- La2CoRu2Ni (C2/m), lattice fixed to that of La2IrRu2Ni: PBEsol+DMFT calculated band gap 0.0 eV
- MgB2Se4 (I4/m): B3LYP calculated band gap 2.8 eV
- Ta4AuC2As (P-6m2): PBEsol calculated band gap 0.0 eV
- rhombohedral Sb2Te3, shear strain of +3.6% between the [11-20] and [1-100] directions: optPBE-vdW (remark: doubtful: the gap is so narrow that the bands may be crossed or inverted) calculated band gap 0.0 eV [expt.: unstrained Sb2Te3 (tetradymite, R-3m): band gap = 0.3 eV (298 K)]
- ZnSnP14 (Pnma), +3% uniaxial strain along [010]: r2SCAN calculated band gap 1.2 eV [expt.: unstrained ZnSnP14 (Pnma): band gap = 1.6 eV]
- Al3MoRu2 (P4/mmm), lattice fixed to that of Ti3MoRu2: HSE06 calculated band gap 0.0 eV
- Mg2CuScS4 (Fmm2): DD-RSH-CAM calculated band gap 4.0 eV
- Li2BaNb2O7 (I4/mmm): evGW0@PBEsol calculated band gap 3.3 eV